formula; space group; case; method; result; experimental value
Au1 Pt1 Si2 Sr1; I-4m2; on the lattice of SrAuCuSi2; r2SCAN meta-GGA; "mean distance to the nearest neighbour 2.636 Å; mean distance from the Pt site to its 4 nearest neighbours 2.508 Å"; -
Ca3AlGa2Si2NbO14; C2; +1% uniaxial strain along [100], other dimensions held; r2SCAN meta-GGA; "mean distance to the nearest neighbour 1.809 Å; shortest distance from Ga to its first shell of neighbours 1.832 Å; longest distance from Ga to its first shell of neighbours 1.862 Å"; -
ordered In0.5Al0.5ScSb2; R3m; on the lattice of InGa2AlSb4; r2SCAN meta-GGA; "mean distance to the nearest neighbour 2.683 Å; mean distance from the Sc site to its 4 nearest neighbours 2.735 Å"; -
Ga3 Ru1; P4_2/mnm; -; HSE06 hybrid DFT; "mean distance to the nearest neighbour 2.446 Å; lattice constant a 6.462 Å; lattice constant c 6.708 Å; mean distance from Ru to its 9 nearest neighbours 2.552 Å"; a = 6.473, c = 6.706 Å (diffraction)